DFT results

| Compound | Space group | Case | Functional | Remark | Highest-frequency Γ mode without LO–TO splitting [cm⁻¹] | measured |
|---|---|---|---|---|---|---|
| Pt3Ir5Si8 | Cm, monoclinic | - | PET-OMat-S (machine-learned potential) | without LO-TO splitting | 444 | - |
| LiNiF4 | Cmmm, orthorhombic | - | SevenNet-0 (machine-learned potential) | without LO-TO splitting | 467 | - |
| TlBiS2 | R-3m | -1.2% uniaxial strain along [11-20] | GGA-PBEsol | without LO-TO splitting | 239 | - |
| MoSSe | - | freestanding sheet, biaxially strained in plane by +1% | PET-OMat-S (machine-learned potential) | without LO-TO splitting | 427 | - |
| t-tellurium | - | ε_biax = +1.5% in the (10-10) plane, all other strains zero | GGA-PBEsol | without LO-TO splitting | 132 | unstrained Te (P3221): highest zone-centre phonon = 141 cm⁻¹ (Raman at room temperature) |
| Sn3Si2GeSe12 | P1, triclinic | - | SevenNet-0 (machine-learned potential) | without LO-TO splitting | 387 | - |
| nickel hexathiohypodiphosphate | - | freestanding sheet, biaxially strained in plane by +1.5% | PET-OMAD-S (machine-learned potential) | without LO-TO splitting | 511 | - |
| Ca2Zn2S3Se | P3m1, trigonal | - | PET-MAD-S 1.6+D3(BJ) (machine-learned potential) | without LO-TO splitting | 358 | - |
| GeSi3 | P-4m2, tetragonal | ε_biax = +3% in the (100) plane, all other strains zero | Tersoff (force field) | without LO-TO splitting | 484 | Si0.75Ge0.25 (diamond-type random alloy, Fd-3m): highest zone-centre phonon = 502 cm⁻¹ (film, 300 K, Raman scattering) |
| BeSc2P2S | P-6m2, hexagonal | - | PET-OMat-S (machine-learned potential) | without LO-TO splitting | 909 | - |
| Ag2PdO2 | Immm | at 2 GPa | r²SCAN | without LO-TO splitting | 478 | - |
| ZrSnS4 | P2/m | - | PET-OMAD-S+D3(BJ) (machine-learned potential) | without LO-TO splitting | 338 | - |
| Ba2HgH6 | I4/mmm, tetragonal | - | PET-OMAD-S (machine-learned potential) | without LO-TO splitting | 1395 | - |
| germanium-I | - | - | LAK | without LO-TO splitting | 296 | highest zone-centre phonon = 301 cm⁻¹ (diamond type, Raman scattering) |
| IrCo2NiSi4 | Pm, monoclinic | - | MACE-MPA-0 (machine-learned potential) | doubtful: it relaxed to a cell whose proportions differ from the given one's by over 8%; without LO-TO splitting | 409 | - |
| SiGe | P-6m2, hexagonal | [11-20] axis strained uniaxially by -2% | PET-OMat-S (machine-learned potential) | without LO-TO splitting | 449 | Si0.5Ge0.5 (diamond-type random alloy, Fd-3m): highest zone-centre phonon = 490 cm⁻¹ (film, 300 K, Raman scattering) |
| CsCl-type ScRu | - | [110] axis strained uniaxially by +1.5% | GGA-PBE | without LO-TO splitting | 211 | - |
| Cd2SSe | P-4m2 | - | PET-MAD-S 1.6 (machine-learned potential) | without LO-TO splitting | 250 | - |
| YTi3N4 | Pm-3m, cubic | - | GGA-PBE | without LO-TO splitting | 679 | - |
| GaAlSb2 | P-4m2, tetragonal | [110] axis strained uniaxially by +3% | WC | without LO-TO splitting | 319 | - |
| MoCrS4 | P-6m2, hexagonal | +1.2% equibiaxial strain in (0001) | PBE+D3(BJ) | without LO-TO splitting | 493 | - |
| CdZnSeTe | Pmm2 | - | PET-OMat-S (machine-learned potential) | without LO-TO splitting | 173 | - |
| WPt3 | I4/mmm, tetragonal | ε_biax = -2.25% in the (001) plane, all other strains zero | PET-OMat-S (machine-learned potential) | without LO-TO splitting | 194 | - |
| Li2LuInO4 | I-4m2 | - | GGA-PBE | without LO-TO splitting | 522 | - |